DFT results

crystal; space group; case; expt.; functional; result
cubic PtAs2; Pa-3; -; Debye temperature 325 K (approximate); DFT-PBEsol; "Poisson's ratio (Hill average) 0.254; longitudinal speed of sound in a polycrystal 5.112 km/s; transverse speed of sound in a polycrystal 2.936 km/s; elastic Debye temperature 371.5 K"
cubic Na2S; -; -; -; DFT-PBEsol; "Poisson's ratio (Hill average) 0.243; longitudinal speed of sound in a polycrystal 5.360 km/s; transverse speed of sound in a polycrystal 3.123 km/s; elastic Debye temperature 362.9 K"
cubic BaCl2; Fm-3m; -; -; PET-OMAD-S (machine-learned potential); "Poisson's ratio (Hill average) 0.374; longitudinal speed of sound in a polycrystal 3.457 km/s; transverse speed of sound in a polycrystal 1.551 km/s; elastic Debye temperature 164.6 K"
B3 BeTe; -; +1% strain applied along the [111] axis; -; DFT-PBEsol; "Poisson's ratio (Hill average) 0.220; longitudinal speed of sound in a polycrystal 4.724 km/s; transverse speed of sound in a polycrystal 2.831 km/s; elastic Debye temperature 331.8 K"
TiRh3; Pm-3m; -; Debye temperature 526 K (calorimetric); DFT-PBEsol; "Poisson's ratio (Hill average) 0.265; longitudinal speed of sound in a polycrystal 6.486 km/s; transverse speed of sound in a polycrystal 3.667 km/s; elastic Debye temperature 507.4 K"
B2 AlNi; Pm-3m; -; Poisson's ratio 0.313 (polycrystal, 295 K); PET-OMAD-S (machine-learned potential); "Poisson's ratio (Hill average) 0.325; longitudinal speed of sound in a polycrystal 6.262 km/s; transverse speed of sound in a polycrystal 3.186 km/s; elastic Debye temperature 467.8 K"
rocksalt CsI; -; -; "CsI (CsCl structure, Pm-3m): longitudinal speed of sound 2.212 km/s (polycrystal, derived from elastic constants and density, VRH average); CsI (CsCl type, Pm-3m): Poisson's ratio 0.255 (286 K, Hill average of single-crystal elastic constants, ultrasonic pulse), transverse speed of sound 1.276 km/s (286 K, Hill average of single-crystal elastic constants, ultrasonic pulse); CsI (Pm-3m): Debye temperature 100 K"; DFT-PBEsol; "Poisson's ratio (Hill average) 0.307; longitudinal speed of sound in a polycrystal 2.039 km/s; transverse speed of sound in a polycrystal 1.077 km/s; elastic Debye temperature 93.74 K"
zincblende InSb; -; -; Poisson's ratio 0.298 (isotropic average of measured elastic constants), longitudinal speed of sound 3.7 km/s, transverse speed of sound 1.91 km/s (293 K), Debye temperature 200 K (calorimetric, limit at 0 K); DFT-PBEsol; "Poisson's ratio (Hill average) 0.294; longitudinal speed of sound in a polycrystal 3.505 km/s; transverse speed of sound in a polycrystal 1.892 km/s; elastic Debye temperature 192.8 K"
zincblende CdTe; F-43m; -; Poisson's ratio 0.4, longitudinal speed of sound 3.35 km/s (zincblende), transverse speed of sound 1.7 km/s (zincblende, 300 K), Debye temperature 161 K (calorimetric, low-temperature heat capacity); DFT-PBEsol; "Poisson's ratio (Hill average) 0.349; longitudinal speed of sound in a polycrystal 3.232 km/s; transverse speed of sound in a polycrystal 1.558 km/s; elastic Debye temperature 160.4 K"
CsCl-type IrAl; -; -; -; DFT-PBE; "Poisson's ratio (Hill average) 0.327; longitudinal speed of sound in a polycrystal 5.160 km/s; transverse speed of sound in a polycrystal 2.618 km/s; elastic Debye temperature 365.0 K"
alpha′-Ag3In; Pm-3m; at 5 GPa; -; DFT-PBEsol; "Poisson's ratio (Hill average) 0.383; longitudinal speed of sound in a polycrystal 4.063 km/s; transverse speed of sound in a polycrystal 1.769 km/s; elastic Debye temperature 231.4 K"
zincblende AlP; -; -; Debye temperature 687 K (300 K); DFT-PBEsol; "Poisson's ratio (Hill average) 0.276; longitudinal speed of sound in a polycrystal 7.934 km/s; transverse speed of sound in a polycrystal 4.414 km/s; elastic Debye temperature 534.9 K"
perovskite KZnF3; -; -; Poisson's ratio 0.289 (cubic perovskite, 295 K, Hill average of measured single-crystal elastic constants, ultrasonic pulse), longitudinal speed of sound 5.733 km/s (cubic perovskite, 295 K, isotropic Hill average of measured single-crystal elastic constants, ultrasonic pulse), transverse speed of sound 3.121 km/s (cubic perovskite, 295 K, isotropic Hill average of measured single-crystal elastic constants, ultrasonic pulse), Debye temperature 437 K (from elastic constants, quoted as experimental); DFT-PBEsol; "Poisson's ratio (Hill average) 0.305; longitudinal speed of sound in a polycrystal 5.694 km/s; transverse speed of sound in a polycrystal 3.015 km/s; elastic Debye temperature 423.9 K"
orthorhombic TiTaCu2; Pmmm; -; -; DFT-PBEsol; "Poisson's ratio (Hill average) 0.350; longitudinal speed of sound in a polycrystal 4.798 km/s; transverse speed of sound in a polycrystal 2.305 km/s; elastic Debye temperature 319.5 K"
cubic Ca3GeN; Pm-3m; -; -; DFT-PBEsol; "Poisson's ratio (Hill average) 0.224; longitudinal speed of sound in a polycrystal 5.983 km/s; transverse speed of sound in a polycrystal 3.567 km/s; elastic Debye temperature 422.7 K"
rocksalt LiI; -; -; Poisson's ratio 0.261 (rock salt, single crystal, 295 K, Hill average of single-crystal constants, ultrasonic pulse), longitudinal speed of sound 2.844 km/s (NaCl structure, polycrystal, derived from elastic constants and density, VRH average), transverse speed of sound 1.609 km/s (NaCl structure, polycrystal, derived from elastic constants and density, VRH average), Debye temperature 200.5 K (calorimetric, low-temperature heat capacity); DFT-PBEsol; "Poisson's ratio (Hill average) 0.228; longitudinal speed of sound in a polycrystal 3.145 km/s; transverse speed of sound in a polycrystal 1.866 km/s; elastic Debye temperature 208.5 K"
A15 Mo3Si; Pm-3n; -; -; DFT-PBEsol; "Poisson's ratio (Hill average) 0.279; longitudinal speed of sound in a polycrystal 7.065 km/s"
B1 NaCl; -; -; Poisson's ratio 0.25 (rock salt), longitudinal speed of sound 4.5 km/s (halite), transverse speed of sound 2.628 km/s (halite), Debye temperature 281 K (rock salt); DFT-PBE; "Poisson's ratio (Hill average) 0.249; longitudinal speed of sound in a polycrystal 4.513 km/s; transverse speed of sound in a polycrystal 2.608 km/s; elastic Debye temperature 302.7 K"
fcc Ir; Fm-3m; -; Poisson's ratio 0.26, longitudinal speed of sound 5.38 km/s (298 K), transverse speed of sound 3.29 km/s (polycrystal), Debye temperature 420 K (calorimetric, fit of specific heat); PET-OMAD-S (machine-learned potential); "Poisson's ratio (Hill average) 0.225; longitudinal speed of sound in a polycrystal 5.675 km/s; transverse speed of sound in a polycrystal 3.382 km/s; elastic Debye temperature 462.1 K"
zincblende ZnS; F-43m; -; Poisson's ratio 0.318 (zincblende, polycrystal, CVD multispectral grade), longitudinal speed of sound 5.38 km/s (sphalerite, isotropic polycrystalline average), transverse speed of sound 2.78 km/s (from the shear modulus and density), Debye temperature 315 K (cubic, 300 K); DFT-PBEsol; "Poisson's ratio (Hill average) 0.311; longitudinal speed of sound in a polycrystal 5.462 km/s; transverse speed of sound in a polycrystal 2.859 km/s; elastic Debye temperature 355.9 K"
rocksalt LaSb; -; -; Debye temperature 190 K (NaCl type, single crystal); DFT-r2SCAN; "Poisson's ratio (Hill average) 0.253; longitudinal speed of sound in a polycrystal 4.022 km/s; transverse speed of sound in a polycrystal 2.313 km/s; elastic Debye temperature 233.0 K"
antifluorite Li2Te; Fm-3m; under 3 GPa; -; DFT-PBEsol; "Poisson's ratio (Hill average) 0.273; longitudinal speed of sound in a polycrystal 4.146 km/s; transverse speed of sound in a polycrystal 2.318 km/s; elastic Debye temperature 281.3 K"
rocksalt LiCl; -; under 7.5 GPa; "LiCl (Fm-3m) at ambient pressure: Poisson's ratio 0.245 (298 K), longitudinal speed of sound 5.26 km/s (298 K), Debye temperature 422 K; LiCl (NaCl structure, Fm-3m) at ambient pressure: transverse speed of sound 3.058 km/s (polycrystal, derived from elastic constants and density, VRH average)"; DFT-PBE; "Poisson's ratio (Hill average) 0.259; longitudinal speed of sound in a polycrystal 6.685 km/s; transverse speed of sound in a polycrystal 3.815 km/s; elastic Debye temperature 518.0 K"
rocksalt ScP; Fm-3m; -; -; PET-OMAD-S (machine-learned potential); "Poisson's ratio (Hill average) 0.256; longitudinal speed of sound in a polycrystal 7.161 km/s; transverse speed of sound in a polycrystal 4.102 km/s; elastic Debye temperature 517.2 K"